Compound & Symmetry & System & experimental value & Functional & Remark & Result \\
\hline
HfTi2PdNi3P4 & Pm & at 8 GPa & - & MS-B86bl & - & DOS near E_F (about ±0.4 eV) 0.325 states/eV per atom \\
Ga3PtFe2 & P4/mmm & - & - & r²SCAN & doubtful: it relaxed to a cell whose proportions differ from the given one's by over 8% & DOS near E_F (about ±0.2 eV) 0.452 states/eV per atom; electron spin polarization in an energy window around E_F -24.95 %; max. atomic spin moment m_s 2.347 μ_B \\
Zn4P2ClI & R-3m & - & - & PET-MAD-S 1.6 (machine-learned potential) & - & atomic volume 20 Å³/atom \\
CuZn3Hg2Mg2S8 & Pm & - & - & PET-OMAD-S (machine-learned potential) & - & arithmetic mean of the Voigt and Reuss shear moduli 20.93 GPa; VRH-averaged elastic modulus E 56.70 GPa; Poisson's ratio ν_H in the Hill approximation 0.355; speed of sound (longitudinal, polycrystalline) 4.424 km s⁻¹; shear sound speed (polycrystalline) 2.099 km s⁻¹; Debye temperature derived from elastic moduli 254.4 K \\
Sn3Co2 & P-4c2 & - & - & r²SCAN & doubtful: it includes the strain energy of another functional's geometry & ΔH_f 0.2 eV atom⁻¹ \\
RbK2CoF5 & P4/mbm & - & - & PBE+U & - & ΔH_f -2.7 eV atom⁻¹ \\
NiCo2Fe & I4/mmm & in the FePt2Ni lattice & - & GGA-PBEsol & - & net spin moment 1.7 Bohr magnetons per atom \\
Sn3Ge4Si3 & Imm2 & biaxially strained by -0.75% in the (001) plane & - & GGA-PBEsol & - & DOS near E_F (about ±0.2 eV) 0.027 states/eV per atom; E_strain 1.082 meV atom⁻¹; mean in-plane normal stress in the tension-positive convention -0.841 GPa \\
Ir2FeMo & P4/mmm & - & - & r²SCAN & - & lattice parameter a 3.780 Å; c 3.774 Å; density 16.51 g cm⁻³; mean NN distance 2.671 Å; shortest Mo–neighbor distance in the first coordination shell 2.671 Å; maximum distance from Mo to its first-shell neighbors 2.673 Å \\
SnMoV2 & Ama2 & biaxially strained by +1.5% in the (010) plane & - & GGA-PBEsol & doubtful: the average over energy may be far from the value at the Fermi level itself, and can even change the other way & DOS near E_F (about ±0.2 eV) 0.665 states/eV per atom \\
YLu2TaO7 & Cmcm & on the lattice of LaLu2TaO7 & - & HSE & - & calculated band gap 5.0 eV \\
LiN3 & R-3m & +3.38% shear strain between [0001] and [1-100] & - & HSE & - & calculated band gap 4.7 eV \\
TiCrIrZn & F-43m & -3% uniaxial strain along [001] & - & PBEsol+DMFT & - & maximum dynamically screened moment of a d shell in the paramagnetic state 3.068 μ_B; instantaneous d-shell moment (maximum over sites) 3.379 μ_B \\
W7V2 & P-3m1 & - & - & HSE & - & calculated band gap 0.0 eV \\
Al5NiCo4 & P4/mmm & - & - & PET-OMat-S (machine-learned potential) & without LO-TO splitting & highest phonon wavenumber at q = 0 (without LO–TO splitting) 388 cm-1 \\
Cr4ZrSe8 & P-3m1 & - & - & GGA-PBEsol & - & atomic volume 19 Å³/atom \\
Ba6SSe3Te2 & C2/m & - & - & SevenNet-l3i5 (machine-learned potential) & - & atomic volume 39 Å³/atom \\
Pd4Mn2SiGe & Amm2 & ↑↓↑↓ spin stacking of (100) planes & - & GGA-PBEsol & - & density 9.173 g cm⁻³; mean NN distance 2.495 Å \\
SO3 & Ama2 & - & SO3 (Pna21): volume = 14.49 Å³/atom (diffraction) & MACE-MPA-0+D3(BJ) (machine-learned potential) & - & atomic volume 14 Å³/atom \\
Ba2Au6AlTl5 & Pm & - & - & HSE & - & DOS near E_F (about ±0.4 eV) 0.333 states/eV per atom \\
NaBrF2 & R-3m & at 5 GPa & - & PBE0 & - & calculated smallest direct gap 3.587 eV \\
PbLa & I41/amd & - & - & rMS-RPBEl & - & DOS near E_F (about ±0.2 eV) 0.683 states/eV per atom; average v_F 5.391 10⁵ m/s \\
Co3FeSc2 & R-3m & biaxially strained by +0.8% in the (0001) plane & - & r²SCAN & - & net spin moment 0.8 Bohr magnetons per atom \\
SbAlF6 & R-3 & - & - & HSE & - & calculated band gap 6.0 eV \\
GaIn3N2As2 & Pmm2 & - & - & GGA-PBEsol & - & ΔH_f 0.0 eV atom⁻¹ \\
MoWO6 & - & atomically thin sheet, isotropic in-plane strain of +1.6% & - & r²SCAN & - & orientationally averaged effective hole mass (harmonic average) 1.199 m₀; E_strain 5.204 meV atom⁻¹; mean normal membrane stress (tension positive) 3.098 N/m \\
Al4Ir5Hf & P4/mmm & uniaxially strained by +1.5% along [001] & - & PET-OMat-S (machine-learned potential) & - & atomic volume 15 Å³/atom \\
InH3 & R-3c & at 10 GPa & - & r²SCAN & - & calculated smallest direct gap 0.289 eV \\
AgSmLa2 & I4/mmm & - & - & GGA-PBEsol & not the ground state & ΔH_f -0.1 eV atom⁻¹ \\
In3Y6O2 & I4/mmm & - & - & HSE & - & elastic stiffness c33 102.9 GPa; elastic stiffness c44 27.46 GPa; Poisson's ratio ν_H in the Hill approximation 0.295; speed of sound (longitudinal, polycrystalline) 4.475 km s⁻¹; shear sound speed (polycrystalline) 2.412 km s⁻¹; Debye temperature derived from elastic moduli 275.6 K \\
Sn4Pt & Ccce & uniaxial [100] strain of +1%, laterally clamped & - & r²SCAN & - & mean NN distance 2.811 Å; shortest Pt–neighbor distance in the first coordination shell 2.811 Å; maximum distance from Pt to its first-shell neighbors 2.819 Å \\
CuGe2SeTe2 & Imm2 & - & - & GGA-PBEsol & doubtful: it relaxed to a cell whose proportions differ from the given one's by over 8% & atomic volume 24 Å³/atom \\